Simulation summary

r2SCAN run on Fe5NiGa2 in I4/mmm, under biaxial strain of -3% in the (100) plane, other dimensions fixed finished: density of states within about 0.2 eV of the Fermi energy = 0.495 states/eV per atom, spin polarization P close to the Fermi level = -64.51 %, largest on-site spin moment = 2.620 μB, E_strain = 30.93 meV per atom, mean in-plane stress (negative in compression) = -15.19 GPa
HSE06 run on MgCuZn2Se4 in I-42m (remark: doubtful: the average over energy may be far from the value at the Fermi level itself, and can even change the other way) finished: density of states within about 0.2 eV of the Fermi energy = 0.549 states/eV per atom
r2SCAN+SOC run on NbCoAg in P6_3/mmc finished: density of states within about 0.2 eV of the Fermi energy = 0.944 states/eV per atom, largest on-site spin moment = 1.708 μB, largest magnitude of the atomic orbital moment μL = 0.083 μB
LDA run on WSi3C4 in Amm2 finished: density of states within about 0.2 eV of the Fermi energy = 0.313 states/eV per atom
r2SCAN run on SrPd2SiAs in I4mm, lattice fixed to that of SrPd2SiP finished: density of states within about 0.2 eV of the Fermi energy = 0.403 states/eV per atom
GAM run on Ba2Ta2Se2OF2 in I4/mmm, lattice fixed to that of Ba2V2Se2OF2 finished: density of states within about 0.2 eV of the Fermi energy = 0.422 states/eV per atom
vdW-DF-cx run on Hf3CO2 in Immm, +1% biaxial strain in the (001) plane finished: density of states within about 0.2 eV of the Fermi energy = 0.317 states/eV per atom
LDA run on tantalum diantimonide (TaSb2) in P4/nmm finished: density of states within about 0.2 eV of the Fermi energy = 0.577 states/eV per atom
r2SCAN run on La2Co2PbSi in P4mm finished: density of states within about 0.2 eV of the Fermi energy = 0.500 states/eV per atom, spin polarization P close to the Fermi level = -23.40 %, largest on-site spin moment = 1.582 μB
LDA run on TaRhNi2 in P4/mmm finished: density of states within about 0.2 eV of the Fermi energy = 0.367 states/eV per atom, mean Fermi velocity ⟨vF⟩ = 2.490 10⁵ m/s
MS0 run on La2YSc in Pmmm (remark: doubtful: it relaxed to a cell whose proportions differ from the given one's by over 8%) finished: density of states within about 0.2 eV of the Fermi energy = 1.143 states/eV per atom, mean Fermi velocity ⟨vF⟩ = 3.166 10⁵ m/s
mBEEF run on CrB-type YCo in Cmcm finished: density of states within about 0.2 eV of the Fermi energy = 0.926 states/eV per atom, mean Fermi velocity ⟨vF⟩ = 1.943 10⁵ m/s
MS2 run on SnGe4C in I-4m2 (remark: doubtful: the average over energy may be far from the value at the Fermi level itself, and can even change the other way) finished: density of states within about 0.2 eV of the Fermi energy = 0.180 states/eV per atom
r2SCAN run on ScAg2Zn3 in P6/mmm, lattice fixed to that of ScPd2Zn3 finished: density of states within about 0.2 eV of the Fermi energy = 0.427 states/eV per atom, direction-averaged Drude plasma frequency = 5.119 eV, ħω_p,ab = 4.432 eV, c-axis unscreened plasma energy = 6.272 eV, ρ0λ averaged over transport directions = 12.94 10⁻¹⁶ Ω m², ab-plane ρ × λ = 15.30 10⁻¹⁶ Ω m²
SCAN run on TaCo2Al in Fm-3m finished: density of states within about 0.2 eV of the Fermi energy = 0.199 states/eV per atom, mean Fermi velocity ⟨vF⟩ = 5.192 10⁵ m/s, spin polarization P close to the Fermi level = 100 %, largest on-site spin moment = 1.164 μB; vs experimental value: ordered moment = 0.75 μB (for Co)
PBEsol run on dinickel germanide (Ni2Ge) in P6_3/mmc, +2% (0001) biaxial strain finished: density of states within about 0.2 eV of the Fermi energy = 0.620 states/eV per atom, E_strain = 12.32 meV per atom, mean in-plane stress (negative in compression) = 8.337 GPa